Simulation summary

tarbuttite (HZn2PO5)
functional: HSE06 hybrid DFT
computed E_g: 5.37 eV

MgCd4Se5 [I-4m2], (100) surface, 6.4 Å film
functional: MACE-MPA-0 (machine-learned potential)
surface formation energy: 0.32 J m⁻²

wurtzite cadmium(II) telluride(11-20), 11.5 Å film
functional: PBE0@PBE
E_vac − E_CBM: 3.37 eV
measured: CdTe (zinc blende, F-43m): electron affinity 4.28 eV (300 K)

NbHf5C6 [P-3m1], substitutional Ta on the Nb site, 1 in 4
functional: r2SCAN meta-GGA
substitution energy: -0.20 eV

SnGe3Si2N8 [C2], neutral Ge vacancy (site 1 of 2), 28-atom cell
functional: DFT (PBEsol)
average outward movement of the atoms coordinating the defect site: 0.125 angstrom
max. displacement of host atoms: 0.467 angstrom

BeZrSi [P63/mmc], substitutional Al on the Si site, 1 in 8
functional: DFT (PBEsol)
substitution energy: 1.40 eV

PbBrI [P3m1], 2D slab, 2 layers
functional: DFT-LDA
remark: doubtful
ionisation energy: 6.83 eV

Ta2WSi6 [C222], (001) surface, 13.1 Å film
functional: DFT (PBEsol)
average nearest-neighbour interatomic distance: 2.542 angstrom
separation of the film's two opposite outermost atomic planes: 10.99 angstrom
minimum nearest-neighbour distance: 2.510 angstrom

monoclinic hafnium(IV) oxide, substitutional Cu on the Hf site, 1 in 8
functional: DFT (PBEsol)
lattice constant a: 5.090 angstrom
b: 5.121 angstrom
unit-cell edge length c: 5.277 angstrom
⟨d⟩ from the doped site to its 7 NNs: 2.132 angstrom
ΔV_atom/V_atom: -0.909 %

TaSTe [P-6m2], substitutional Nb on the Ta site (next to 6 Te), 25% Nb
functional: rev-vdW-DF2
remark: doubtful
DOS near E_F (about ±0.4 eV): 0.823 states/eV per atom

AlGa3O6 [R3], neutral Ga vacancy (site 3 of 3), 40-atom cell
functional: r2SCAN meta-GGA
average outward movement of the atoms coordinating the defect site: 0.149 angstrom
max. displacement of host atoms: 0.219 angstrom

W3MoSe4Te2S2 [Pm]
functional: PBE+D3(BJ)
electron effective mass m*: 0.55 m_e

Ti3ZrHf4S16 [P-3m1]
functional: PBE+D3(BJ)
G_H: 30.36 GPa
Hill-averaged Young's modulus: 73.18 GPa
elastic tensor component C11: 147.5 GPa
elastic tensor component C12: 27.28 GPa
elastic tensor component C13: 8.73 GPa
elastic tensor component C33: 47.51 GPa

akimotoite (magnesium metasilicate) [R-3], (11-20) surface, 9.4 Å film
functional: HSEsol
computed E_g: 5.49 eV
measured: bulk MgSiO3 (enstatite, Pbca): band gap 8.8 eV (300 K, normal-incidence specular reflectance)

MoV4Ta [F-43m], substitutional Nb on the vanadium site, 1 in 16
functional: DFT (PBE)
remark: doubtful: it includes the strain energy of another functional's geometry
substitution energy: 0.70 eV

Ta4NbN5 [P-6m2], neutral N vacancy (site 3 of 3), 40-atom cell, from the pure elements
functional: PET-OMAD-S (machine-learned potential)
energy of formation: 4.21 eV

TaTiC2(11-20) [R-3m], 9.3 Å film
functional: DFT (PBEsol)
workfunction: 4.08 eV

CaPbO2(100) [Pmma], 7.4 Å film
functional: RPBE+D3
E_vac − E_CBM: 1.60 eV

Ga2IrLi [I4/mmm], neutral Li vacancy, under +1.5% of biaxial strain in the (001) plane, 32-atom cell, from the pure elements
functional: SCAN
remark: doubtful: it includes the strain energy of another functional's geometry
energy of formation: 0.90 eV

AlCoAg(100) [I4mm], 7.2 Å film
functional: DFT (PBE)
workfunction: 3.96 eV

Au4GaBa [P6/mmm]
functional: DFT (PBE)
DOS near E_F (about ±0.4 eV): 0.302 states/eV per atom

delta-GaSe [P63mc], sheet, 3 layers
functional: DFT-LDA
computed E_g: 1.04 eV
measured: GaSe (P63mc): band gap 2.3 eV (film, 3 layers, 77 K, scanning tunnelling spectroscopy)

TiSi [Cmmm], Ta substituting for Ti, 1 in 16
functional: DFT (PBEsol)
substitution energy: 0.66 eV

Sc2GaInO6 [R3]
functional: MACE-MPA-0 (machine-learned potential)
cell volume per atom: 11.8 A^3/atom

ZnSiTe3 [R3m], 2D slab, 1 layer
functional: rev-vdW-DF2
average nearest-neighbour interatomic distance: 2.727 angstrom
thickness d from the bottommost to the topmost atom: 6.730 angstrom
lattice constant a: 3.884 angstrom

Ta2O5 (ditantalum pentoxide) [Pmmn], (010) surface, 6.5 Å film
functional: vdW-DF
ionisation energy: 5.42 eV

HfPbS3(010) [Pnma], 7.6 Å film
functional: DFT (PBEsol)
remark: doubtful: it includes the strain energy of another functional's geometry
surface formation energy: 0.55 J m⁻²

Ru2PbSrO6 [I-42m]
functional: DFT (PBE)
remark: doubtful: it includes the strain energy of another functional's geometry
formation energy: -1.38 eV per atom

In2SeS [R3m]
functional: SevenNet-l3i5+D3(BJ) (machine-learned potential)
incompressibility: 32 GPa

CdMgO2(110) [P4/mmm], 9.2 Å film
functional: HSE06@PBE
ionisation energy: 5.44 eV

CoCu [P-3m1]
functional: DFT (PBE)
magnetic moment: 0.79 μ_B/atom

AlGa2As3 [Cm], substitutional S on the As site (site 5 of 6), 8.33% S
functional: PBE+D3
remark: doubtful
net spin magnetisation per cell: 0.000 μ_B
maximum spin magnetic moment on a single atom: 0.000 μ_B